indium(II) sulfide (InS) (No. 194), nanosheet, 4 layers by r2SCAN+D3(BJ) → electron affinity 4.64 eV
rocksalt strontium monosulfide (No. 225), substitutional selenium impurity at the sulfur site, 1 in 27 by hybrid DFT (HSE06) → computed maximum bandgap in the neighbourhood of the Fermi energy 3.460 eV, computed E_LUMO − E_HOMO 3.460 eV [measured: undoped SrS (rock salt, Fm-3m): band gap = 4.3 eV (indirect)]
lautite (CuAsS) by DFT (r2SCAN) → E_form -0.26 eV/atom [measured: formation enthalpy = -64.11 kJ/mol, or -0.2215 eV/atom (298 K, EMF with Cu+ solid electrolyte)]
Ni3CoSiGe3 (No. 6), neutral silicon on the nickel site (next to 2 Co, 4 Ge, 2 Ni and 2 Si), 32-atom cell by DFT (r2SCAN) → avg. 1NN radial relaxation around the defect (+ outward, − inward) 0.055 Å, max. displacement of host atoms 0.233 Å
Zn2SSe (No. 160), substitutional bismuth impurity at the selenium site, 25% Bi by DFT-PBEsol → length of lattice vector a 3.901 Å, unit-cell parameter c 19.71 Å, average nearest-neighbor distance at the 4-coordinate dopant site 2.579 Å, ΔV/V (per-atom volumes) 4.071 %
AlTaO4 (C2/m) by DFT-PBE → cell volume per atom 12.1 A^3/atom [measured: volume = 11.73 Å³/atom (diffraction)]
VTaN (No. 129) by PET-OMat-S (machine-learned potential) → Voigt–Reuss–Hill shear modulus 130.5 GPa, VRH Young's modulus 337.1 GPa, C11 452.8 GPa, C12 215.8 GPa, C13 161.6 GPa, C33 444.5 GPa
Ga4In4As6SbP (No. 6) by SevenNet-l3i5 (machine-learned potential) → polycrystalline P-wave velocity 4.019 km/s, S-wave velocity of the polycrystalline material 2.188 km/s, Debye characteristic temperature from elastic data 242.0 K
Zn3BeS3Se (No. 160) by DFT (LDA) → electron effective mass m* 0.18 m_0
cubic GaKRb2F6, substitutional sodium impurity at the potassium site, 1 in 4 by PBE0@PBE → computed maximum bandgap in the neighbourhood of the Fermi energy 8.800 eV, computed E_LUMO − E_HOMO 8.800 eV
YbBaPBr (No. 160) by DFT-PBE → bulk modulus B 31 GPa
ErAs (Fm-3m) by CHGNet 0.3.0 (machine-learned potential) (remark: not the ground state) → cell volume per atom 24.1 A^3/atom [measured: volume = 23.54 Å³/atom (diffraction)]